DFT results

We ran r2SCAN on La3Sc5 (Cmmm) (remark: metallic, and in good metals electrons carry most of the heat) and found that its ratio of bulk modulus to shear modulus is 1.73, its longitudinal wave velocity is 3.88 km s⁻¹, its transverse sound velocity is 2.22 km s⁻¹, its average sound velocity is 2.46 km s⁻¹, its TD is 239 K and its amorphous limit of the lattice thermal conductivity is 0.49 W/(m·K).

When Au4Cu5Ni (P4/mmm) is calculated with r2SCAN (remark: metallic, and in good metals electrons carry most of the heat), the ratio of bulk modulus to shear modulus is 4.36, the longitudinal wave velocity is 3.91 km s⁻¹, the transverse sound velocity is 1.64 km s⁻¹, the average sound velocity is 1.85 km s⁻¹, the TD is 230 K and the amorphous limit of the lattice thermal conductivity is 0.70 W/(m·K).

We ran r2SCAN on SbTeTi (Immm) (remark: metallic, and in good metals electrons carry most of the heat) and found that its ratio of bulk modulus to shear modulus is 1.46, its longitudinal wave velocity is 4.60 km s⁻¹, its transverse sound velocity is 2.75 km s⁻¹, its average sound velocity is 3.04 km s⁻¹, its TD is 317 K and its amorphous limit of the lattice thermal conductivity is 0.69 W/(m·K).

We ran r2SCAN on CuPd3Ti (Cmcm) (remark: metallic, and in good metals electrons carry most of the heat) and found that its ratio of bulk modulus to shear modulus is 2.57, its longitudinal wave velocity is 5.24 km s⁻¹, its transverse sound velocity is 2.65 km s⁻¹, its average sound velocity is 2.97 km s⁻¹, its TD is 365 K and its amorphous limit of the lattice thermal conductivity is 1.0 W/(m·K).

Experimentally, FeS (tetragonal anti-PbO type, P4/nmm) has a Debye temperature of 257 K (single crystal, calorimetric, relaxation calorimetry). We ran r²SCAN+rVV10 on iron(II) sulfide (Cmme) and found that its ratio of bulk modulus to shear modulus is 1.48, its longitudinal wave velocity is 3.95 km s⁻¹, its transverse sound velocity is 2.36 km s⁻¹, its average sound velocity is 2.61 km s⁻¹, its TD is 294 K and its amorphous limit of the lattice thermal conductivity is 0.69 W/(m·K).

We ran r²SCAN+U on Cr2FeO8Sr (C2/m) and found that its ratio of bulk modulus to shear modulus is 3.30, its longitudinal wave velocity is 5.26 km s⁻¹, its transverse sound velocity is 2.44 km s⁻¹, its average sound velocity is 2.75 km s⁻¹, its TD is 335 K and its amorphous limit of the lattice thermal conductivity is 0.94 W/(m·K).

We ran r2SCAN on CrW2TeO12 (P1) and found that its ratio of bulk modulus to shear modulus is 0.89, its longitudinal wave velocity is 5.06 km s⁻¹, its transverse sound velocity is 3.39 km s⁻¹, its average sound velocity is 3.71 km s⁻¹, its TD is 481 K and its amorphous limit of the lattice thermal conductivity is 1.2 W/(m·K).

When Au3Cu4Rh (I4/mmm) is calculated with r2SCAN (remark: metallic, and in good metals electrons carry most of the heat), the ratio of bulk modulus to shear modulus is 3.70, the longitudinal wave velocity is 4.06 km s⁻¹, the transverse sound velocity is 1.81 km s⁻¹, the average sound velocity is 2.04 km s⁻¹, the TD is 252 K and the amorphous limit of the lattice thermal conductivity is 0.74 W/(m·K).

When PdSi2Sr2 (C2/m) is calculated with r2SCAN (remark: metallic, and in good metals electrons carry most of the heat), the ratio of bulk modulus to shear modulus is 2.07, the longitudinal wave velocity is 4.45 km s⁻¹, the transverse sound velocity is 2.41 km s⁻¹, the average sound velocity is 2.69 km s⁻¹, the TD is 274 K and the amorphous limit of the lattice thermal conductivity is 0.60 W/(m·K).

When Y2SnS4 (C2/m) is calculated with r²SCAN+rVV10, the ratio of bulk modulus to shear modulus is 2.03, the longitudinal wave velocity is 4.77 km s⁻¹, the transverse sound velocity is 2.60 km s⁻¹, the average sound velocity is 2.90 km s⁻¹, the TD is 291 K and the amorphous limit of the lattice thermal conductivity is 0.63 W/(m·K).

When BF6InSr (P1) is calculated with r²SCAN+rVV10, the ratio of bulk modulus to shear modulus is 2.66, the longitudinal wave velocity is 2.67 km s⁻¹, the transverse sound velocity is 1.34 km s⁻¹, the average sound velocity is 1.50 km s⁻¹, the TD is 174 K and the amorphous limit of the lattice thermal conductivity is 0.45 W/(m·K).

We ran r²SCAN+rVV10 on GaP3Sr3 (Cmce) and found that its ratio of bulk modulus to shear modulus is 1.79, its longitudinal wave velocity is 4.93 km s⁻¹, its transverse sound velocity is 2.79 km s⁻¹, its average sound velocity is 3.11 km s⁻¹, its TD is 310 K and its amorphous limit of the lattice thermal conductivity is 0.66 W/(m·K).

We ran r²SCAN+U on purple bronze Mo6O17Tl (remark: metallic, and in good metals electrons carry most of the heat) and found that its ratio of bulk modulus to shear modulus is 1.65, its longitudinal wave velocity is 5.03 km s⁻¹, its transverse sound velocity is 2.91 km s⁻¹, its average sound velocity is 3.23 km s⁻¹, its TD is 384 K and its amorphous limit of the lattice thermal conductivity is 0.96 W/(m·K).

When Y6Au5Ga (Immm) is calculated with r2SCAN (remark: metallic, and in good metals electrons carry most of the heat), the ratio of bulk modulus to shear modulus is 2.60, the longitudinal wave velocity is 3.78 km s⁻¹, the transverse sound velocity is 1.91 km s⁻¹, the average sound velocity is 2.14 km s⁻¹, the TD is 224 K and the amorphous limit of the lattice thermal conductivity is 0.52 W/(m·K).

When Bi2Mg7Sn2 (Cmmm) is calculated with r2SCAN, the ratio of bulk modulus to shear modulus is 1.60, the longitudinal wave velocity is 3.81 km s⁻¹, the transverse sound velocity is 2.22 km s⁻¹, the average sound velocity is 2.47 km s⁻¹, the TD is 241 K and the amorphous limit of the lattice thermal conductivity is 0.49 W/(m·K).

When SrPdPtBi2 (P21/m) is calculated with r²SCAN+rVV10 (remark: metallic, and in good metals electrons carry most of the heat), the ratio of bulk modulus to shear modulus is 4.88, the longitudinal wave velocity is 3.11 km s⁻¹, the transverse sound velocity is 1.25 km s⁻¹, the average sound velocity is 1.41 km s⁻¹, the TD is 143 K and the amorphous limit of the lattice thermal conductivity is 0.36 W/(m·K).

We ran r²SCAN+rVV10 on BaBiPt (P-6m2) (remark: metallic, and in good metals electrons carry most of the heat) and found that its ratio of bulk modulus to shear modulus is 2.88, its longitudinal wave velocity is 2.94 km s⁻¹, its transverse sound velocity is 1.43 km s⁻¹, its average sound velocity is 1.61 km s⁻¹, its TD is 153 K and its amorphous limit of the lattice thermal conductivity is 0.33 W/(m·K).

When Au4Mg2Sr (I4/mmm) is calculated with r2SCAN (remark: metallic, and in good metals electrons carry most of the heat), the ratio of bulk modulus to shear modulus is 2.73, the longitudinal wave velocity is 3.32 km s⁻¹, the transverse sound velocity is 1.65 km s⁻¹, the average sound velocity is 1.85 km s⁻¹, the TD is 201 K and the amorphous limit of the lattice thermal conductivity is 0.49 W/(m·K).

We ran r2SCAN on Ag3Ga2Sc2 (Cmmm) (remark: metallic, and in good metals electrons carry most of the heat) and found that its ratio of bulk modulus to shear modulus is 2.31, its longitudinal wave velocity is 4.36 km s⁻¹, its transverse sound velocity is 2.29 km s⁻¹, its average sound velocity is 2.56 km s⁻¹, its TD is 290 K and its amorphous limit of the lattice thermal conductivity is 0.72 W/(m·K).

We ran r2SCAN on PdPt2Sn6 (P-3m1) (remark: metallic, and in good metals electrons carry most of the heat) and found that its ratio of bulk modulus to shear modulus is 3.59, its longitudinal wave velocity is 3.75 km s⁻¹, its transverse sound velocity is 1.69 km s⁻¹, its average sound velocity is 1.91 km s⁻¹, its TD is 200 K and its amorphous limit of the lattice thermal conductivity is 0.50 W/(m·K).

We ran r2SCAN on Ga3MgSr (I-4m2) (remark: metallic, and in good metals electrons carry most of the heat) and found that its ratio of bulk modulus to shear modulus is 1.26, its longitudinal wave velocity is 4.69 km s⁻¹, its transverse sound velocity is 2.91 km s⁻¹, its average sound velocity is 3.21 km s⁻¹, its TD is 341 K and its amorphous limit of the lattice thermal conductivity is 0.75 W/(m·K).

When AuCu2Mg2Sc2Zn (P-4m2) is calculated with r2SCAN (remark: metallic, and in good metals electrons carry most of the heat), the ratio of bulk modulus to shear modulus is 2.10, the longitudinal wave velocity is 4.71 km s⁻¹, the transverse sound velocity is 2.54 km s⁻¹, the average sound velocity is 2.84 km s⁻¹, the TD is 329 K and the amorphous limit of the lattice thermal conductivity is 0.83 W/(m·K).

When Mn3O4 (Pbcm) is calculated with r²SCAN+U, the ratio of bulk modulus to shear modulus is 2.40, the longitudinal wave velocity is 6.82 km s⁻¹, the transverse sound velocity is 3.53 km s⁻¹, the average sound velocity is 3.95 km s⁻¹, the TD is 542 K and the amorphous limit of the lattice thermal conductivity is 1.6 W/(m·K).

When Au3BaCa (Cmcm) is calculated with r2SCAN (remark: metallic, and in good metals electrons carry most of the heat), the ratio of bulk modulus to shear modulus is 2.70, the longitudinal wave velocity is 2.86 km s⁻¹, the transverse sound velocity is 1.42 km s⁻¹, the average sound velocity is 1.60 km s⁻¹, the TD is 158 K and the amorphous limit of the lattice thermal conductivity is 0.35 W/(m·K).